Calculated properties

formula, space group, case, functional, remark, result, experimental value
magnesium oxide (MgO), -, -, vdW-DF3-opt2, -, effective isotropic shear modulus μ 127 GPa; polycrystalline elastic modulus E 300 GPa; aggregate Poisson's ratio 0.182; elastic stiffness coefficient c11 292 GPa; elastic stiffness coefficient c12 89.2 GPa; elastic stiffness coefficient c13 89.2 GPa, "shear modulus = 130 GPa (periclase, 298 K), Young's modulus = 320 GPa (cubic), Poisson's ratio = 0.184 (rock salt, 293 K, Hill average of single-crystal constants, resonance), C11 = 297.08 GPa (single crystal, 298 K), C12 = 95.4 GPa (rocksalt, single crystal, Brillouin scattering)"
Pb₄Ga₄GeS₁₂, P4̄2₁c, -, HSE06 hybrid DFT, -, theoretical E_g 3.22 eV, band gap = 2.35 eV (optical spectrum)
orthorhombic europium manganite, -, -, LAK, -, V/N 11.6 Å3/atom, volume = 11.67 Å³/atom (diffraction)
calcium silicon nitride (CaSiN₂), Pbca, at the r2SCAN geometry, G₀W₀@PBE, -, theoretical E_g 5.10 eV, "optical gap = 4.16 eV (orthorhombic, powder, diffuse reflection spectrum)"
CsCl-type TmCd, Pm3̄m, -, r2SCAN meta-GGA, -, effective isotropic shear modulus μ 32.9 GPa; polycrystalline elastic modulus E 84.9 GPa; aggregate Poisson's ratio 0.290; elastic stiffness coefficient c11 89.3 GPa; elastic stiffness coefficient c12 56.3 GPa; elastic stiffness coefficient c13 56.3 GPa, -
NaCl-type lithium iodide, -, after r2SCAN+rVV10 structural relaxation, DFT (PBEsol), "on the structure from r²SCAN+rVV10, of the electrons alone, at long wavelengths", optical index n 2.06; Δn 0.000, "refractive index = 1.955 (at 589 nm, 298 K)"
tetragonal rutile tin dioxide, -, -, r2SCAN meta-GGA, -, cohesive energy (E_c) 4.81 eV/atom, cohesive energy = 4.76 eV per atom (heats of formation)
malayaite (CaSnSiO₅), -, -, DFT (PBE), -, V/N 12.7 Å3/atom, "volume = 12.13 Å³/atom (300 K, diffraction)"